Simulation summary

With DFT-r2SCAN, we obtain for rhombohedral TiSiC2 (R3m) (ε_biax = +1.5% in the (0001) plane, all other strains zero) a calculated Eg of 1.6 eV.
With DFT-PBE, we obtain for monoclinic HfZrS4 (P2/m) (biaxially strained by +2% in the (100) plane) a harmonic average of the effective mass of holes over crystal directions of 0.671 m0.
Calculations on trigonal HgMg3S2Se2 (P3m1) (biaxially strained by -2% in the (11-20) plane) with MACE-MPA-0 (machine-learned potential) yield an E_strained − E_unstrained of 4.572 meV per atom and a mean in-plane stress σ∥ (positive = tensile) of -1.369 GPa.
Calculations on a sheet of NbTeSe with MACE-MPA-0 (machine-learned potential) yield a formation energy from the elements of -0.7 eV per atom.
Calculations on tetragonal Sn3Si (P-4m2) (biaxially strained by -4.5% in the (100) plane) with PBE+SOC yield an E_strained − E_unstrained of 38.18 meV per atom and a mean in-plane stress σ∥ (positive = tensile) of -4.224 GPa.
Calculations on Hf2ZrTiSe8 (P-42m) with DFT-PBEsol (remark: doubtful: the gap is so narrow that the bands may be inverted) yield an electron effective mass of 0.09 m0.
With DFT-PBEsol, we obtain for Pt4NiAl5 (P3m1) a calculated Eg of 0.0 eV.
Calculations on Ru2CoNiSi8 (C2/m) with MACE-MPA-0 (machine-learned potential) yield a mean atomic volume of 14 Å³/atom.
With PET-OMat-S (machine-learned potential), we obtain for rhombohedral CoNiSi2As2 (R3m) (remark: doubtful: it relaxed to a cell whose proportions differ from the given one's by over 8%) a Voigt–Reuss–Hill shear modulus of 13.53 GPa, an aggregate Young's modulus Y (VRH) of 39.28 GPa, an elastic stiffness coefficient c11 of 150.6 GPa, an elastic stiffness coefficient c12 of 122.5 GPa, an elastic stiffness coefficient c13 of 128.7 GPa and an elastic stiffness coefficient c33 of 146.8 GPa.
With MACE-MPA-0 (machine-learned potential), we obtain for tetragonal TaGeSi (I4mm) (using the WGeSi cell parameters) a lowest zone-center optical phonon frequency (negative if imaginary) of 174.2 1/cm.
Calculations on monoclinic Cd2HgF6 (C2/c) with SevenNet-0+D3(BJ) (machine-learned potential) yield a Voigt–Reuss–Hill shear modulus of 14.58 GPa, an aggregate Young's modulus Y (VRH) of 41.37 GPa, a max. Γ phonon freq. (computed cell) of 350.5 1/cm, a total-energy difference E − E(ordered Immm) of 0.020 meV per atom, a Hill-averaged Poisson ratio of 0.419 and a longitudinal sound velocity vl (polycrystalline) of 3.809 km/s.
With HSE06@PBE, we obtain for a sheet of MoO3 a calculated Eg of 3.5 eV.
With rev-vdW-DF2, we obtain for hexagonal Mo2SeTe3 (P-6m2) (biaxially strained by -0.5% in the (0001) plane) a strain component in the direction normal to (0001) of 0.238 %.
Calculations on AuIn2 (R3m) (-0.75% uniaxial strain along [0001]) with PET-OMAD-S (machine-learned potential) yield an E_strained − E_unstrained of 0.222 meV per atom and a longitudinal stress in uniaxial tension (+) or compression (−) of -0.402 GPa.
With PET-OMat-S (machine-learned potential), we obtain for trigonal Mg2Zn2S3Se (P3m1) an elastic stiffness coefficient c44 of 18.02 GPa, a Hill-averaged Poisson ratio of 0.328, a longitudinal sound velocity vl (polycrystalline) of 5.178 km/s, a vt (polycrystal) of 2.619 km/s and a Debye temperature (elastic) of 309.6 K.
With HSE06@PBE, we obtain for rhombohedral CdZnSn2O6 (R3) ([11-20] axis strained uniaxially by -1.5%) a calculated Eg of 3.0 eV.
Calculations on cubic Cs2TlNiF6 (Fm-3m) (at a pressure of 5 GPa) with DFT (LDA) yield a mean atomic volume of 15 Å³/atom.
Calculations on trigonal BAl5N5P (P3m1) ([0001] axis strained uniaxially by +2.4%) with DFT-PBEsol yield a harmonic average of the effective mass of holes over crystal directions of 0.392 m0.
With DFT-r2SCAN, we obtain for Na4FeO3 (Cc) (+2% uniaxial strain along [001]) a max. atomic spin moment ms of 3.494 μ_B, an E_strained − E_unstrained of 1.251 meV per atom and a longitudinal stress in uniaxial tension (+) or compression (−) of 1.212 GPa.
As measured, unstrained HgTe (F-43m) has a band gap of 0 eV (a semimetal, at an unstated temperature). With r2SCANh, we obtain for zinc-blende HgTe (using the CdTe cell parameters) a calculated Eg of 0.0 eV.
With rev-vdW-DF2, we obtain for h-BN (P63/mmc) (-1% uniaxial strain along [11-20]) an E_strained − E_unstrained of 2.398 meV per atom and a longitudinal stress in uniaxial tension (+) or compression (−) of -8.529 GPa.
Calculations on trigonal GaAlN2 (P3m1) (biaxially strained by -2.4% in the (0001) plane) with PET-OMat-S (machine-learned potential) yield a mean atomic volume of 11 Å³/atom.
As measured, PbS (Fm-3m) has a hole mass of 0.1 m_e (approximate). Calculations on hexagonal PbS (P63/mmc) with DFT-r2SCAN yield a harmonic average of the effective mass of holes over crystal directions of 0.295 m0.
With DFT-PBEsol, we obtain for monoclinic PtHgO2 (P21/c) ([010] axis strained uniaxially by +1%) a lattice parameter a of 4.974 Å, a b of 4.508 Å, a unit-cell edge length c of 5.404 Å, a crystal density of 11.91 g/cm³, a mean distance to the closest neighbouring atom of 2.032 Å and a minimum first-shell coordination distance d_min of O of 1.994 Å.